Simulation summary

ScZrCuZn (P4mm)
functional: r²SCAN
mean atomic volume: 17.8 Å3/atom

La₆PbBi (Fm3̄m, #225)
functional: r²SCAN
mean atomic volume: 32.8 Å3/atom

Sc5Ru3 (P63/mcm)
functional: r2SCAN+rVV10
mean atomic volume: 18.6 Å3/atom

Th2HgTe (Fm-3m)
functional: r2SCAN+rVV10
mean atomic volume: 28.0 Å3/atom

Li₂Ge₃ON₄ (Cm, #8)
functional: r²SCAN
mean atomic volume: 10.9 Å3/atom

Y₃Ge₅ (P6̄2m, #189)
functional: r²SCAN
mean atomic volume: 21.5 Å3/atom

SbOCl (P4/nmm, #129)
functional: r²SCAN
mean atomic volume: 18.4 Å3/atom
lab value: SbOCl (P21/c): volume = 22.66 Å³/atom (diffraction)

SmCo₂O₂ (C2/m, #12)
functional: r²SCAN
mean atomic volume: 12.3 Å3/atom

rock-salt NaBr (Fm-3m)
functional: r2SCAN+rVV10
mean atomic volume: 25.6 Å3/atom
lab value: volume = 26.64 Å³/atom (diffraction)

Li4BN2(N3) (R-3m)
functional: r²SCAN
mean atomic volume: 11.7 Å3/atom

Cs2SiTe3 (C2/m)
functional: r2SCAN+rVV10
mean atomic volume: 43.6 Å3/atom

PbSbO₂I (I4mm, #107)
functional: optB86b-vdW
mean atomic volume: 21.4 Å3/atom